Simulation summary

formula; space group; system; method; remark; result; measured
rhombohedral Ti₄C₂ON; No. 166; -; r2SCAN; -; ΔE_f -1.7 eV atom⁻¹; -
monoclinic CoFeSi₂; No. 11; -; r2SCAN; -; "D_calc 6.07 g cm⁻³; decomposition energy (negative if stable) 105 meV per atom; cohesive energy E_c 4.97 eV atom⁻¹; total DOS at the Fermi energy 0.30 per eV per atom"; -
trigonal CaLi₃Si₈; No. 164; -; r2SCAN; -; "modulus of elasticity in shear 17 GPa; modulus of elasticity 46 GPa"; -
monoclinic Al₂GaCa₃KGe₃O₁₄; No. 8; -; r2SCAN+rVV10; -; ΔE_f -2.6 eV atom⁻¹; -
orthorhombic Nb₃Cu₇Cs₂Te₁₂; No. 44; -; r2SCAN; -; ΔE_f -0.5 eV atom⁻¹; -
orthorhombic RuVB₄; No. 59; -; r2SCAN; -; net magnetic moment μ 0.0 Bohr magnetons per atom; -
rhombohedral AlCdSbSe; No. 160; temperature: 300; r2SCAN+rVV10; -; "max. principal κ_L (300 K, BTE, r2SCAN) 9.32 W m-1 K-1; r2SCAN-BTE orientationally averaged lattice thermal conductivity at room temperature in the isotopically pure limit 8.89 W m-1 K-1; proportion of heat-carrying phonon scattering due to four-phonon interactions in an r2SCAN BTE calculation at room temperature 19.6 %; κ-weighted median phonon MFP (r2SCAN, BTE, 300 K) 68.5 nm; κ_ph,a (300 K, r2SCAN BTE) 9.32 W m-1 K-1; r2SCAN lattice thermal conductivity κ_L in the b direction at room temperature from the phonon Boltzmann equation 9.32 W m-1 K-1"; -
monoclinic CdCu₂O₄; No. 13; -; r2SCAN+U with the gap of HSE06, with independent particles; -; "k_film(365 nm) 1.09; refractive index n of the film at 365 nm 3.00"; -
TiGe2; P6222; (10-11) surface; r2SCAN; -; surface formation energy 1.2 J/m²; -
rhombohedral Zn₁₅CdCu₂₀Mg₄; No. 166; -; r2SCAN; -; "modulus of elasticity in shear 41 GPa; modulus of elasticity 111 GPa"; -
orthorhombic Y₃Ge₇; No. 65; -; r2SCAN; -; volume 21 Å³/atom; -
rhombohedral YSiO; No. 166; temperature: 300; Boltzmann equation in PET-MAD, on a structure that the potential relaxed and DFT didn't; -; "direction-averaged lattice thermal conductivity at room temperature from the phonon BTE with a machine-learning interatomic potential 10.23 W m-1 K-1; BTE-calculated κ_latt in the direction of easiest heat flow at room temperature (ML interatomic potential) 13.13 W m-1 K-1; min. principal κ_L (300 K, BTE, MLIP) 4.43 W m-1 K-1; max/min LTC anisotropy at room temperature (MLIP-BTE) 2.96; isotopically pure mean κ_L at room temperature (MLIP, BTE) 10.30 W m-1 K-1; average phonon linewidth-to-frequency ratio at room temperature from the Boltzmann transport equation with a machine-learned interatomic potential 1.31 %"; -
tetragonal Pb₂BaO; No. 129; -; a learned potential, harmonic, on a structure that the potential relaxed and DFT didn't; -; "minimum optical mode frequency at Γ from a machine-learning force field (MLFF, imaginary modes negative) 27 cm^-1; maximum phonon frequency at Γ from a machine-learned interatomic potential (no NAC) 296 cm^-1; lowest cell-doubling zone-boundary phonon frequency (MLIP, imaginary modes shown as negative) -27 cm^-1; MLIP minimum phonon frequency ω_min (negative if imaginary, otherwise 0) -27 cm^-1; upper limit of the phonon spectrum predicted by an ML potential 347 cm^-1"; -
Li3Zr2TiRh3Sn2Ge; Imm2; -; r2SCAN+rVV10; -; ΔE_f -0.8 eV atom⁻¹; -
monoclinic Cu₂Te; No. 12; start: r²SCAN; G0W0@r2SCAN; -; "G0W0 quasiparticle lifetime of electrons 2 eV above the Fermi level 6.2 fs; electron inelastic mean free path λ at 2 eV in the G0W0 approximation 3.0 nm; hot-hole lifetime at 2 eV (G0W0) 6.7 fs; hole λ_inel (2 eV, G₀W₀) 1.0 nm; electron inelastic mean free path λ at 5 eV in the G0W0 approximation 1.6 nm"; -
rhombohedral Al₃Hf₃C₅; No. 160; -; r2SCAN; -; bulk elastic modulus 210 GPa; -
cubic MnSrO₃; No. 221; -; HSE06; -; computed minimum direct energy gap 1.93 eV; MnSrO3 (4H hexagonal perovskite, P63/mmc): band gap 2.5 eV (film, UV-Vis transmission)
rhombohedral Sr₆ScAlB₆O₁₈; No. 148; -; r2SCAN; -; max. principal κ_L (300 K, BTE, r2SCAN) 3.47 W m-1 K-1; -
Ba2VN3; Cmce; -; r2SCAN; -; volume 18 Å³/atom; -
trigonal MnLaAsO₆; No. 149; -; r2SCAN; -; volume 12 Å³/atom; -
monoclinic Zr₃HfMg₂N₆; No. 12; -; r2SCAN; -; volume 12 Å³/atom; -
hexagonal Nb₇Si₂N₁₀; No. 194; -; r2SCAN; -; "D_calc 6.84 g cm⁻³; decomposition energy (negative if stable) 43 meV per atom; cohesive energy E_c 6.65 eV atom⁻¹; total DOS at the Fermi energy 0.19 per eV per atom"; -
monoclinic FePr₂LiO₆; No. 14; -; HSE06; 4f levels left out; computed minimum direct energy gap 2.80 eV; -
CdO; Fm-3m; -; r2SCAN; -; "κ-weighted median phonon MFP (r2SCAN, BTE, 300 K) 60.2 nm; proportion of heat-carrying phonon scattering due to four-phonon interactions in an r2SCAN BTE calculation at room temperature 22.1 %"; -
MnCo7; Fm-3m; -; phonons alone in PBEsol, with the spins held in order, at 300 K; -; "phonon-limited electrical resistivity at room temperature 22.88 micro-ohm cm; phonon-limited electron MFP at room temperature 3.9 nm"; -
Nd2Dy2Bi2O8BrCl; P4mm; carriers: electrons, per-atom: 0.05; r2SCAN; -; "r2SCAN superconducting transition temperature at a doping of 0.05 electrons per atom 2.0 K; superconducting T_c from an anisotropic r2SCAN calculation with 0.05 extra electrons/atom 2.0 K; e-ph coupling parameter for 0.05 excess electrons per atom using the r²SCAN functional 0.51; logarithmic moment ω_log of the r2SCAN Eliashberg spectral function at a doping level of 0.05 e⁻/atom 16.6 meV"; -
hexagonal Al₃NbB₈; No. 191; -; anisotropic Eliashberg theory in r2SCAN; -; anisotropic Eliashberg T_c (r2SCAN) 3.5 K; -
orthorhombic TaLu₃O₇; No. 20; -; r2SCAN; -; "proportion of the positive part of the thermal expansion coefficient α at room temperature cancelled by phonons with Grüneisen parameter γ < 0, from the r2SCAN functional 26 %; mean linear thermal expansion coefficient at room temperature within the full quasi-harmonic approximation (r2SCAN) 4.3 ×10⁻⁶ K⁻¹"; -
rhombohedral GaBeAsTe; No. 160; -; r2SCAN; -; bulk elastic modulus 65 GPa; -
orthorhombic FeZnO₂; No. 26; -; r2SCAN+U; -; "site magnetic moment (max.) 3.30 μB; magnetisation μ_0M 0.00 T; lowest energy among non-FM spin configurations, referenced to FM -65 meV per magnetic atom"; -
beta-MnS; -; -; r2SCAN; -; "D_calc 3.40 g cm⁻³; decomposition energy (negative if stable) -99 meV per atom; cohesive energy E_c 4.21 eV atom⁻¹"; "density 3.3 g/cm³ (β, cubic, 298 K); MnS (Fm-3m): cohesive energy 773.7 kJ/mol (298 K)"
tetragonal Ga₃Mo₂Ta₇(112) surface; No. 131; -; r2SCAN; -; surface formation energy 2.2 J/m²; -